First-principles data

Task: estimate the r²SCAN result for Ti5S8 in C2/m, monoclinic.
Answer: bulk modulus 74 GPa

Task: estimate the r²SCAN result for KPb7Mo8O32 in I-4.
Answer: bulk modulus 69 GPa

Task: estimate the r²SCAN result for MgHg2CdGe2Si2P8 in P-4.
Answer: bulk modulus 78 GPa

Q: What does r2SCAN+rVV10 give for Hf4AlN2 in Cmcm?
A: The bulk modulus is 188 GPa.

Task: estimate the GGA-PBEsol result for NaMo3O2N2 in P21/m, monoclinic.
Answer: bulk modulus 224 GPa

Q: What does r²SCAN give for RbLiO in Pnma, orthorhombic?
A: The bulk modulus is 34 GPa.

Task: estimate the r2SCAN+rVV10 result for Zn2ScTe4 in P-3m1, trigonal.
Answer: bulk modulus 39 GPa

Q: What does r²SCAN give for half-Heusler HoPdSb?
A: The bulk modulus is 99 GPa.

Q: What does r²SCAN give for LiMg2Hf9N12 in P-3m1, trigonal?
A: The bulk modulus is 258 GPa.

Task: estimate the r2SCAN+rVV10 result for RbPd2Ge2 in I4/mmm.
Answer: bulk modulus 34 GPa

Q: What does r2SCAN+rVV10 give for NaCuAl2Te4 in I-4, tetragonal?
A: The bulk modulus is 43 GPa.

Task: estimate the r2SCAN+rVV10 result for TlBa6Ru4NbO18 in P-3m1, trigonal.
Answer: bulk modulus 77 GPa

Q: What does DFT-LDA give for B1 zirconium carbide?
A: The bulk modulus is 248 GPa.
Experimentally, it has a bulk modulus of 206 GPa (298 K).

Q: What does r²SCAN give for MgGa5O8 in F-43m, cubic?
A: The bulk modulus is 182 GPa.

Q: What does DFT-LDA give for rock-salt MgSe in Fm-3m?
A: The bulk modulus is 69 GPa.
Measurements on it find a bulk modulus of 62.8 GPa (powder, energy-dispersive X-ray diffraction under pressure).

Q: What does r2SCAN+rVV10 give for PbLa3Sb4Se4S8 in P1, triclinic?
A: The bulk modulus is 40 GPa.